Computed values

Within DFT-r2SCAN, Ag4RhF7 [F-43m] is found to have a mean atomic volume of 18.4 Å3/atom.

Measurements on Ba2Eu3Cu2Mn2O12 (I4/mmm) find a volume of 12.66 Å³/atom (diffraction). Ba2Eu3Cu2Mn2O12 [I4/mmm, no. 139] was studied in r2SCAN+U, where its mean atomic volume equals 12.6 Å3/atom.

Within r2SCAN+U, NaCo2F5 [Cmcm, no. 63] is found to have a mean atomic volume of 12.8 Å3/atom.

AgBiCu2F8 [I422, no. 97] was studied in r2SCAN+U, where its mean atomic volume equals 13.4 Å3/atom.

Y11Mg9Pd4 [Cmmm] was studied in DFT-r2SCAN, where its mean atomic volume equals 25.4 Å3/atom.

Within DFT-r2SCAN, LiSc3Ru2 [P4/mmm] is found to have a mean atomic volume of 18.8 Å3/atom.

SrIn12Bi6 [R-3, no. 148] was studied in r2SCAN+rVV10, where its mean atomic volume equals 29.6 Å3/atom.

Within DFT-r2SCAN, V8AlGe2 [C2/m, no. 12] is found to have a mean atomic volume of 13.8 Å3/atom.

Within r2SCAN+rVV10, Cs4Y3NpSe8 [R-3m] is found to have a mean atomic volume of 32.5 Å3/atom.

NiAu2Te2 [Ibam, no. 72] was studied in DFT-r2SCAN, where its mean atomic volume equals 21.0 Å3/atom.

In experiments on V3O5 (C2/c), the volume is 10.17 Å³/atom (diffraction). trivanadium pentoxide (V3O5) [P-1, no. 2] was studied in r2SCAN+U, where its mean atomic volume equals 10.3 Å3/atom.

SrCu3S3 [R-3, no. 148] was studied in DFT-r2SCAN, where its mean atomic volume equals 19.1 Å3/atom.

Within r2SCAN+rVV10, RbNaThCl6 [P-31c, no. 163] is found to have a mean atomic volume of 33.4 Å3/atom.

Rb2KNpSe4 [P2/m, no. 10] was studied in r2SCAN+rVV10, where its mean atomic volume equals 33.2 Å3/atom.

Mg4Cu2Ga3 [C2/m, no. 12] was studied in DFT-r2SCAN, where its mean atomic volume equals 17.4 Å3/atom.

NiRhSn4 [I4/mcm, no. 140] was studied in DFT-r2SCAN, where its mean atomic volume equals 19.6 Å3/atom.

Within DFT-r2SCAN, TlBi2GaO6 [R3, no. 146] is found to have a mean atomic volume of 13.9 Å3/atom.

VNiSb [P4/nmm, no. 129] was studied in DFT-r2SCAN, where its mean atomic volume equals 15.6 Å3/atom.

Li2Y2Ge3 [Cmcm] was studied in DFT-r2SCAN, where its mean atomic volume equals 19.1 Å3/atom.

Within DFT-r2SCAN, Y3PtZn2 [P-3m1, no. 164] is found to have a mean atomic volume of 21.9 Å3/atom.

Within r2SCAN+rVV10, Tb(HSeO3)(SeO3)·2H2O [P212121] is found to have a mean atomic volume of 11.3 Å3/atom.

K4Pa3NpO12 [Im-3m, no. 229] was studied in DFT-r2SCAN, where its mean atomic volume equals 16.3 Å3/atom.

Within DFT-r2SCAN, Ca2Ni3RuAs4 [P-4m2, no. 115] is found to have a mean atomic volume of 16.5 Å3/atom.

Mg2Ir2P [P4/mbm, no. 127] was studied in DFT-r2SCAN, where its mean atomic volume equals 16.0 Å3/atom.

In the lab, C4H14I6N2Pb (P21/c) shows a volume of 17.43 Å³/atom (173 K, diffraction). C4H14I6N2Pb [P21/c] was studied in r2SCAN+rVV10, where its mean atomic volume equals 17.4 Å3/atom.

HgSn2I4 [R-3m] was studied in r2SCAN+rVV10, where its mean atomic volume equals 40.4 Å3/atom.

Within DFT-r2SCAN, Sr3BiV3O12 [C2/m, no. 12] is found to have a mean atomic volume of 14.2 Å3/atom.

Within DFT-r2SCAN, LaNiZn2 [R3m, no. 160] is found to have a mean atomic volume of 19.6 Å3/atom.

Within DFT-r2SCAN, Fe4Co4Ni5 [I4/m, no. 87] is found to have a mean atomic volume of 11.0 Å3/atom.

HfZr2Ni4As4 [Pm, no. 6] was studied in DFT-r2SCAN, where its mean atomic volume equals 16.0 Å3/atom.

Within r2SCAN+U, CoRuO4 [Pnc2] is found to have a mean atomic volume of 10.2 Å3/atom.

C12H16Br2O2 [P-1] was studied in r2SCAN+rVV10, where its mean atomic volume equals 9.7 Å3/atom.